We ran SevenNet-0 (machine-learned potential) on Zr₃NbO₈ (Pmm2) and found that its E_form is -3.07 eV per atom. When Sr₂ScNbO₆ (P4/mmm) is calculated with SevenNet-l3i5 (machine-learned potential), the E_form is -3.02 eV per atom. We ran PET-OMat-S (machine-learned potential) on Nb₂Ti₃N₅ (Immm) and found that its E_form is -1.44 eV per atom. When SnSi₂O₆ (C222) is calculated with MACE-MPA-0+D3(BJ) (machine-learned potential), the E_form is -2.47 eV per atom. We ran DFT (PBE) on ScHfCr₄ (P3̄m1) and found that its E_form is 0.04 eV per atom. We ran DFT (PBE) on Ga₂NSb (P3m1) and found that its E_form is -0.06 eV per atom. We ran DFT (LDA) on LuNbSe6 (Pm) (remark: doubtful: it includes the strain energy of another functional's geometry) and found that its E_form is -0.88 eV per atom. When Cr₂Nb₂C₃ (I4/mmm) is calculated with PET-OMat-S (machine-learned potential), the E_form is -0.09 eV per atom. We ran PET-OMAD-S (machine-learned potential) on NaLiSc₂Te₄ (P4/mmm) and found that its E_form is -1.05 eV per atom. We ran DFT (PBE) on MnCuHg₂ (P4/mmm) and found that its E_form is 0.25 eV per atom. When Ta₂TiSi₆ (C222) is calculated with DFT (r2SCAN) (remark: doubtful: it includes the strain energy of another functional's geometry), the E_form is -0.49 eV per atom. When CdGeAs4P2 (P-6m2) is calculated with MACE-MPA-0 (machine-learned potential), the E_form is 0.17 eV per atom. We ran optB88-vdW on HfZr₃Si₂Ge₂ (Pm) and found that its E_form is -0.75 eV per atom. We ran DFT (PBE) on HgSbTe2 (P-6m2) and found that its E_form is 0.09 eV per atom. We ran DFT (PBEsol) on PbZnTe2 (R-3m) and found that its E_form is -0.24 eV per atom. We ran SevenNet-0 (machine-learned potential) on Mg₄GeSiO₈ (P3m1) and found that its E_form is -2.55 eV per atom. We ran revTPSS on InBNSb (P3m1) (remark: doubtful: it includes the strain energy of another functional's geometry) and found that its E_form is 0.57 eV per atom. We ran LAK on Hf₃W₃Zn₄ (Amm2) (remark: doubtful: it includes the strain energy of another functional's geometry) and found that its E_form is 0.18 eV per atom. When WO3 (Pm-3m) is measured, the formation enthalpy is -2.18 eV/atom (ReO3 type). We ran rSCAN on WO3 (Pm-3m) (remark: doubtful: it includes the strain energy of another functional's geometry) and found that its E_form is -2.29 eV per atom. We ran DFT (PBE) on ScTiSO6 (P312) and found that its E_form is -2.10 eV per atom. We ran DFT (LDA) on TaTe₄ (P4/mcc) (remark: doubtful: it includes the strain energy of another functional's geometry) and found that its E_form is -0.22 eV per atom. When WAl2 (P63/mmc) is calculated with MACE-MPA-0 (machine-learned potential), the E_form is 0.37 eV per atom. We ran TPSS on WMoPtSi₃ (Amm2) (remark: doubtful: it includes the strain energy of another functional's geometry) and found that its E_form is -0.15 eV per atom. We ran PET-MAD-S 1.6 (machine-learned potential) on TiNb₂N₃ (C2/m) (C2/m site ordering) and found that its E_form is -1.44 eV per atom. We ran PET-OMat-S (machine-learned potential) on MnCr₂Co (P3m1) and found that its E_form is 0.18 eV per atom. When LiMoP₂O₈ (P2₁/c) is calculated with DFT (r2SCAN) (remark: doubtful: it includes the strain energy of another functional's geometry), the E_form is -2.19 eV per atom. When FeCo₂Ni (P4/mmm) is calculated with PET-OMat-S (machine-learned potential), the E_form is -0.03 eV per atom. When Cs₃NbAl₂C₃ (P6̄2m) is calculated with DFT (r2SCAN) (remark: doubtful: it includes the strain energy of another functional's geometry), the E_form is 0.40 eV per atom. When a two-dimensional structure of HfSe₂ is calculated with DFT (PBE), the E_form is -1.35 eV per atom. When BN (P63mc) is measured, the formation enthalpy is -263.2 kJ/mol (powder, 298.15 K, fluorine bomb calorimetry). We ran PW91 on w-BN and found that its E_form is -1.20 eV per atom. When Ga₃Ge₂ (P4/mbm) is calculated with DFT (PBE), the E_form is 0.15 eV per atom. When W₃PtS₈ (P6̄m2) is calculated with DFT (LDA) (remark: doubtful: it includes the strain energy of another functional's geometry), the E_form is -0.80 eV per atom.